Calculated properties

With HSE06+D3, we obtain for C6H4Br2S [P2_1/c] (under 0.5 GPa pressure) a mean atomic volume of 14.2 A^3/atom. When C6H4Br2S (P21/c) at ambient pressure is measured, the volume is 14.62 Å³/atom (173 K, diffraction).

With HSE12, we obtain for Ta4V2Ge5 (tantalum vanadium germanide) [Ibam] an average DOS within approximately ±0.4 eV of the Fermi level of 0.386 states/eV per atom.

With PBEsol, we obtain for AlVO4 (aluminum vanadium oxide) [I4_1/amd] a CBM effective mass of 2.73 m_e.

Calculations on the Y-Cu-Au compound Y3Cu2Au [P4/mmm] with HSEsol yield a mean atomic volume of 21.3 A^3/atom.

With PBEsol, we obtain for the Sr-Co-Cd-Ga compound SrCoCdGa2 [P4/mmm] an average DOS within approximately ±0.2 eV of the Fermi level of 0.700 states/eV per atom.

With r2SCAN+SOC, we obtain for HfPt2Se5Te [P3m1] (constrained to the VPt2Se5Te lattice) an average DOS within approximately ±0.2 eV of the Fermi level of 0.141 states/eV per atom.

With vdW-DF3-opt2, we obtain for Cd2Zn2SeTe3 [P3m1] a ΔE_f of -0.39 eV per atom.

With PET-OMat-S (machine-learned potential), we obtain for Li3Tl [Fm-3m] a shear modulus (VRH average) of 12.88 GPa, a Young's modulus E in the Hill approximation of 32.25 GPa, an elastic constant C11 of 29.12 GPa, an elastic constant C12 of 17.99 GPa, an elastic constant C44 of 22.32 GPa and a VRH Poisson's ratio of 0.252.